{"formula": "Rb₃TcO₄", "sg": "I4̄2m, no. 121", "case": "ε_[100] = +2%, uniaxial", "xc": "rev-vdW-DF2", "calculated direct band gap [eV]": 1.145}
{"formula": "Cu₂MgSiSSe₃", "sg": "Cm, no. 8", "xc": "LC-ωPBE", "calculated direct band gap [eV]": 6.972, "median photon energy hν for optical transitions [eV]": 11.77}
{"formula": "Ca₂OSe", "sg": "P4/nmm, no. 129", "xc": "HSE03", "calculated direct band gap [eV]": 3.324}
{"formula": "TiPt₂S₃Se₃", "sg": "P3m1, no. 156", "case": "-0.8% equibiaxial strain in (0001)", "xc": "HSE06+D3", "calculated direct band gap [eV]": 0.924, "strain energy [meV atom⁻¹]": 1.430, "mean in-plane stress (negative in compression) [GPa]": -1.495}
{"formula": "CO₂", "sg": "P4₂/mnm, no. 136", "case": "2 GPa", "xc": "GW (G₀W₀@r2SCAN)", "calculated direct band gap [eV]": 11.29}
{"formula": "Ga₂Al₄P₃Sb₃", "sg": "P4̄m2, no. 115", "case": "-3.6% equibiaxial strain in (001)", "xc": "PBEsol+D3(BJ)", "calculated direct band gap [eV]": 0.443}
{"formula": "Sn5S2Se2Te", "sg": "R3m", "case": "+1.6% biaxial strain in the (10-10) plane", "xc": "DFT-HSE06", "calculated direct band gap [eV]": 0.300, "strain energy [meV atom⁻¹]": 2.306, "mean in-plane stress (negative in compression) [GPa]": 0.843}
{"formula": "Sb2SeO6", "sg": "Ccce", "xc": "DFT-r2SCAN", "calculated direct band gap [eV]": 1.899}
{"formula": "Pb₄CdS₃Se₂", "sg": "R3m, no. 160", "case": "+1.5% equibiaxial strain in (112̄0)", "xc": "AM05", "calculated direct band gap [eV]": 0.784}
{"formula": "wurtzite AlAs", "case": "uniaxially strained by +2% along [0001], zero transverse strain", "xc": "GW (G₀W₀@PBE)", "calculated direct band gap [eV]": 2.405, "lab value": "unstrained AlAs (zinc blende, F-43m): smallest direct gap 2.9 eV (photoresponse of surface barrier contact)"}
{"formula": "CS₂", "sg": "Pbcn, no. 60", "case": "0.5 GPa", "xc": "HSE06+D3", "calculated direct band gap [eV]": 3.900, "reciprocal of the direction-averaged inverse hole effective mass [m_e]": 1.132}
{"formula": "C₁₂H₇NO₃", "sg": "P1̄, no. 2", "xc": "r2SCAN+D3(BJ)", "calculated direct band gap [eV]": 2.244}
{"formula": "C₂₂H₁₀Cl₄N₂", "sg": "P1̄, no. 2", "case": "3 GPa", "xc": "optB88-vdW", "calculated direct band gap [eV]": 1.368}
{"formula": "GeAs₂O₇", "sg": "P6₃/m, no. 176", "xc": "DD-r2SCANH", "calculated direct band gap [eV]": 6.587}
{"formula": "CTe2", "sg": "Pa-3", "xc": "SCAN+rVV10", "calculated direct band gap [eV]": 1.380}
{"formula": "anhydrous phase B (Mg₁₄Si₅O₂₄)", "case": "(001) in-plane biaxial strain of +2%, no out-of-plane cell relaxation", "xc": "AM05", "calculated direct band gap [eV]": 4.362}
{"formula": "Cd3Zn2Se4Te", "sg": "Imm2", "xc": "GW (G₀W₀@HSE06)", "calculated direct band gap [eV]": 1.641}
{"formula": "Ba₄SnF₁₀", "sg": "I4/m, no. 87", "xc": "M06-SX", "calculated direct band gap [eV]": 6.424}
{"formula": "ordered Zn₀.₈₇₅Hg₀.₁₂₅Se₀.₈₇₅Te₀.₁₂₅", "sg": "P3m1, no. 156", "xc": "PBE0", "calculated direct band gap [eV]": 1.772}
{"formula": "Pb₃Cd₂S₅", "sg": "I4/mmm, no. 139", "xc": "DFT-HSE06", "calculated direct band gap [eV]": 1.212, "reciprocal of the direction-averaged inverse hole effective mass [m_e]": 0.256}
{"formula": "Sr₃Al₃Si₂SbO₁₄", "sg": "P321, no. 150", "xc": "DD-r2SCANH", "calculated direct band gap [eV]": 7.838}
{"formula": "Sc₂O₃", "sg": "Pbca, no. 61", "case": "+2.4% equibiaxial strain in (100)", "xc": "DD-r2SCANH", "calculated direct band gap [eV]": 6.638, "lab value": "unstrained Sc2O3 (Ia-3): band gap 6.0 eV (approximate)"}
{"formula": "C₄H₆N₄O₃Te₂", "sg": "P1̄, no. 2", "xc": "HSE06+D3(BJ)", "calculated direct band gap [eV]": 3.475}
{"formula": "HfMo₂S₈", "sg": "P3̄m1, no. 164", "xc": "sX-LDA", "calculated direct band gap [eV]": 0.939, "reciprocal of the direction-averaged inverse hole effective mass [m_e]": 0.779}